| compound | symmetry | expt. | method | computed energy gap [eV] |
|---|---|---|---|---|
| sodium disilicate (Na2Si2O5) | Pbcn | - | HSE | 6.37 |
| tetragonal thallium indium ditelluride | - | band gap 0.86 eV (indirect) | r²SCANh | 1.36 |
| aluminate sodalite Ca4Al6O12S | - | - | GW (G0W0@r²SCAN) | 6.28 |
| Mn3FeGe2 | Cm | - | r²SCAN | 0.00 |
| ordered AgCd0.5Zn1.5GaS4 | P1 | - | DD-r²SCANH with spin-orbit coupling | 3.13 |
| InGeSe3 | P-31m | - | HSE06+D3 | 1.37 |
| Ba2ZnS3 | Pnma | band gap 3.18 eV (powder, optical absorption spectrum) | DD-r²SCANH with spin-orbit coupling | 3.52 |
| K2ZnTe2 | Ibam | band gap 3.0 eV (powder, optical) | HSE | 2.89 |
| Zn2TaN3 | Cmc21 | Zn2TaN3 (alloy, P63mc): band gap 2.4 eV (film, UV-Vis absorption) | an optimally tuned hybrid with spin-orbit coupling | 3.60 |
| La7YNb24O72 | Cm | - | HSE | 3.31 |
| CdGa4Bi4S | R3m | - | HSE | 0.00 |
| GaCrTeO6 | P42nm | - | HSE | 3.49 |